Simulation summary

| Compound | Symmetry | System | Method | Remark | Result | measured |
|---|---|---|---|---|---|---|
| Sc3NiGa3Si2 | P31m | neutral Si vacancy, 27-atom cell | DFT (r2SCAN) | - | average outward breathing displacement of the defect's nearest neighbours -0.052 angstrom; largest displacement of a host atom 0.079 angstrom | - |
| MnSn$_4$Te$_5$(110) surface | I4 | 6.9 Å film | PBEsol+SOC | not the ground state; doubtful: it includes the strain energy of another functional's geometry | surface energy γ 0.29 J/m^2 | - |
| Y$_2$MnSe$_4$ | Fd$\bar{3}$m | neutral interstitial Cu atom, 28-atom cell | TASK | doubtful: the moment doesn't fit the electron count, so bands are partly filled on this k-mesh | M$_{tot}$ per cell 20.33 μ_B; largest on-site spin moment 4.561 μ_B | - |
| Ta$_2$WMo$_3$N$_4$(110) surface | P4mm | 6.4 Å film | DFT (r2SCAN) | - | work function Φ 3.60 eV | - |
| HfZr$_3$CN$_3$ | P4mm | - | DFT (PBEsol) | - | formation enthalpy -1.70 eV/atom | - |
| Rb$_2$Cd$_2$OSe$_2$ | C2/m | - | r²SCAN+D4 | - | calculated band-gap energy 1.84 eV | - |
| InGa$_6$As$_7$ | Imm2 | Sn-on-As substitution (site 4 of 4), 1 in 14 | DFT (r2SCAN) | - | calculated HOMO-LUMO gap 0.000 eV | - |
| enargite-type Cu$_3$PSe$_4$ | - | - | hybrid DFT (HSE06) | doubtful: the result may owe much to the strain of another method's geometry | calculated widest band gap in the vicinity of the Fermi level 1.070 eV; calculated HOMO-LUMO gap 1.070 eV | band gap 1.35 eV (optical band gap) |
| Hf$_3$S$_2$SeTe$_3$ | P31m | free-standing 2D crystal, 1 layer | DFT-LDA | - | calculated band-gap energy 0.00 eV | - |
| MgTlO6I | P312 | (11-20) surface, 7.8 Å film | DFT (r2SCAN) | - | mean nearest-neighbour distance 1.893 angstrom; height difference between the highest and lowest nuclei in the film 7.538 angstrom; shortest interatomic distance d$_{min}$ 1.784 angstrom | - |
| ZrReS4 | - | sheet | mBEEF | - | work function Φ 6.05 eV | - |
| CuAl2-type Ta$_2$Ni(100) surface | I4/mcm | 6.2 Å film | mBEEF | - | work function Φ 3.58 eV | - |